{"compound": "La6IrO12", "space_group": "R-3", "system": "(0001) in-plane biaxial strain of +3%, no out-of-plane cell relaxation", "method": "r2SCAN", "largest single-site spin moment (m_max) [Bohr magnetons]": 1.668, "median ħω of optical transitions [eV]": 6.718, "E(ε) − E(0) [meV atom⁻¹]": 23.80, "mean biaxial stress (tension positive) [GPa]": 7.637}
{"compound": "SrZrSb2", "space_group": "R-3m", "method": "r2SCAN", "formation energy per atom [eV per atom]": -1.01}
{"compound": "B20 RuSi", "system": "-0.75% (111) biaxial strain", "method": "PBEsol+DMFT", "long-time d-shell moment in the paramagnet (maximum over sites) [Bohr magnetons]": 0.054, "instantaneous d-shell moment (maximum over sites) [Bohr magnetons]": 1.415}
{"compound": "Cd4SnSe5", "space_group": "R-3m", "method": "PBEsol", "remark": "doubtful", "average DOS within approximately ±0.2 eV of the Fermi level [states/eV per atom]": 0.127}
{"compound": "NaBrF2", "space_group": "R-3m", "method": "PBEsol", "conduction-band effective mass [m_e]": 0.82}
{"compound": "WMoS2Se2", "space_group": "R3m", "method": "rev-vdW-DF2", "calculated lowest direct bandgap [eV]": 1.427, "experiment": "WMoS2Se2 (alloy, P63/mmc): optical gap 1.74 eV (nanostructure, UV-Vis absorbance)"}
{"compound": "C14 TiCr2", "space_group": "P63/mmc", "system": "-1% biaxial strain in the (0001) plane", "method": "r2SCAN", "average DOS within approximately ±0.4 eV of the Fermi level [states/eV per atom]": 0.687, "E(ε) − E(0) [meV atom⁻¹]": 2.799, "mean biaxial stress (tension positive) [GPa]": -3.359}
{"compound": "Eu2In6Cd", "space_group": "P-3m1", "method": "HSE06", "formation energy per atom [eV per atom]": -0.38}